DFT results

Formula, Symmetry, Case, Theory, Cell volume per atom [A^3/atom], observed
Mg₄S₂SeTe, I4̄2m, -, r2SCAN, 25.9, -
O₃PbSn, R3̄, +1.5% strain applied along the [11̄00] axis, r2SCAN, 17.1, unstrained O3PbSn (Fd-3m): volume = 15.39 Å³/atom (diffraction)
HfNbSi₄Ti₂, Pmmm, -, vdW-DF2, 16.9, -
As₂GeTe₄, R3̄m, -1% strain applied along the [112̄0] axis, rev-vdW-DF2, 27.7, -
Ag₂Al₂Y, I4/mmm, -, HSE06, 20.2, -
GeP₂Zn, Aem2, -, r2SCAN, 20.0, GeP2Zn (I-42d): volume = 20.05 Å³/atom (diffraction)
C₂₀H₁₀N₂, P1̄, at p = 2 GPa, HSE06+D3, 9.2, "C20H10N2 (P-1) at ambient pressure: volume = 10.24 Å³/atom (100 K, diffraction)"
FeHfPd₆, P4/mmm, (001) in-plane biaxial strain of -0.8%, LDA, 14.3, -
S₂SbSnY₄, P2/m, -, r2SCAN, 25.6, -
AgPbSr, P6̄2m, -, HSE12s, 28.9, -
Mn₂N, Pnnm, (001) in-plane biaxial strain of +1%, PBEsol, 9.4, -
Ag₃FrK₂Sb₂, R3̄m, -, PBEsol, 31.8, -
BiLaS, P4/nmm, -, PBEsol, 27.0, -
AlCu₂Ti, P6₃/mmc, -, r2SCAN, 13.9, AlCu2Ti (Fm-3m): volume = 13.66 Å³/atom (diffraction)
Pb₃STe₃Zn, R3m, -, TPSSh, 36.7, -
double perovskite La₂LiO₆Os, -, -, SevenNet-0 (machine-learned potential), 12.9, -
CoInNi₂, I4̄m2, -, r2SCAN, 12.9, -
AsIn, P6̄m2, -, r2SCAN, 22.6, AsIn (F-43m): volume = 27.79 Å³/atom (diffraction)
In2Al5As4P3, R3m, at 1 GPa, PBEsol, 22.9, -
SrCrF6, Fm-3m, -, PET-OMat-S (machine-learned potential), 19.7, SrCrF6 (R-3m): volume = 12.52 Å³/atom (diffraction)
Pb₄S₅Sn, R3̄m, -, PET-MAD-S 1.6 (machine-learned potential), 26.4, -
Ag₃S₄TlZr, P4̄3m, -, HSE06, 27.9, -
C₂FeSc₂, C2/m, -, PBEsol, 12.7, -
Al₂Ga₄InN₇, R3m, -, r2SCAN, 11.7, -